Calculated properties

[r2SCAN meta-GGA] cubic magnesium silver antimonide (MgAgSb) (P-43m): average volume per atom = 22 A^3/atom; vs experiment: MgAgSb (I-4c2): volume 22.27 Å³/atom (diffraction)
[r2SCAN meta-GGA] cubic bismuth pyrotitanate (Bi2Ti2O7) (Fd-3m): theoretical electronic band gap = 3.1 eV; vs experiment: band gap 2.8 eV (pyrochlore, approximate)
[r2SCAN meta-GGA] BeAl2O4 (Fd-3m): calculated density = 3.71 g cm⁻³, energy relative to competing phases = 54 meV per atom, cohesive energy = 6.37 eV/atom; vs experiment: BeAl2O4 (chrysoberyl, Pnma): density 3.72 g/cm³ (yellow gem)
[HSE06 with spin-orbit coupling] cubic PtLuN (F-43m): HSE06 band gap including spin–orbit coupling = 0.00 eV, E_inv (HSE06, negative for inverted bands) = -3.73 eV, HSE06 topological band gap = 0.00 eV
[r2SCAN+rVV10] hexagonal PtBa (P6_3/mmc): magnetic moment per atom = 0.0 Bohr magnetons per atom
[G0W0 from r2SCAN] Ba2HgTaO6 (Fm-3m): band narrowing at E_F from r2SCAN to G0W0 = -10 %, width of the occupied bands in r²SCAN-based single-shot GW = 4.60 eV, G0W0 quasiparticle weight at the Fermi level (r2SCAN starting point) = 0.59
[G0W0 from r2SCAN (with r2SCAN's spin-orbit coupling added)] orthorhombic BeZn5Se4Br4 (P222): theoretical min. direct gap (G0W0, incl. SOC) = 3.28 eV, lowest direct bandgap relative to the fundamental bandgap (one-shot GW with spin-orbit interaction) = 0.00 eV
[r2SCAN+rVV10] trigonal GeSbTe (P-3m1): calculated density = 6.12 g cm⁻³, energy relative to competing phases = 40 meV per atom, cohesive energy = 3.15 eV/atom, N(E_F) = 0.05 per eV per atom
[r2SCAN meta-GGA] IrAl4 (C2/m): calculated density = 5.95 g cm⁻³, energy relative to competing phases = 25 meV per atom, cohesive energy = 4.87 eV/atom, N(E_F) = 0.27 per eV per atom
[the Bethe-Salpeter equation (on r2SCAN's bands, from G0W0's gap)] tetragonal LiSiC2 (I-4m2), gap: G0W0: theoretical excitation energy of the lowest bright exciton (using the G0W0 quasiparticle gap) = 2.96 eV
[r2SCAN meta-GGA] tetragonal Al2NiMn (P4/mmm): incompressibility = 111 GPa
[HSE06 hybrid DFT] rhombohedral SnCs2SbF (R3m): theoretical electronic band gap = 1.4 eV
[r2SCAN+rVV10, for the best-conducting or the mean polarisation] hexagonal Ta2Tl3O6 (P6_3/mcm): photon energy at which the interband ε_2 reaches 1 for the best-conducting or the mean polarization = 1.17 eV, energy of the first plasmon for the polarisation of highest conductivity or averaged over polarisations = 3.14 eV
[r2SCAN+rVV10] trigonal Hf7PtBa4Ra4O24 (P3m1): modulus of elasticity in shear = 81 GPa, elastic modulus = 205 GPa
[HSE06 hybrid DFT] rhombohedral OsFePb2O6 (R3): theoretical lowest direct bandgap = 2.17 eV, calculated density = 10.06 g cm⁻³, energy relative to competing phases = 36 meV per atom
[r2SCAN meta-GGA] tetragonal Cd2TiSb (P4/nmm): ΔE_f = -0.1 eV/atom
[PBE0] Ca2Ti3O8 (C2/m): magnetic moment per atom = 0.0 Bohr magnetons per atom
[DFT (PBEsol)] monoclinic ThGa4SrN6 (Cm): incompressibility = 142 GPa
[PBEsol, with the gap widened to HSE06's] boron trioxide-II, carriers: electrons: electronic part of the relative permittivity after widening the bandgap to that of HSE06 = 2.8, static relative permittivity ε_r with the bandgap opened to match HSE06 = 6.0
[a model fitted to full electron-phonon transport (PBEsol, on bands fitted to HSE06's, with spin-orbit coupling)] ZnSiSb2 (I-42d), carriers: holes: optimal orientation-averaged p-type S²σ from a model fitted to full e-ph matrix elements = 37 μW/(cm K²)
[r2SCAN+rVV10] monoclinic LiAsSe2 (P2_1/c): magnetic moment per atom = 0.0 Bohr magnetons per atom
[r2SCAN meta-GGA] orthorhombic BiSnRb(110) surface (C222_1): surface formation energy = 0.2 J/m2
[r2SCAN meta-GGA] cubic Ga2AuLi(331) surface (Fm-3m): surface formation energy = 0.5 J/m2
[r2SCAN meta-GGA] NaSnCl3 (R3c), (11-26) surface: surface formation energy = 0.1 J/m2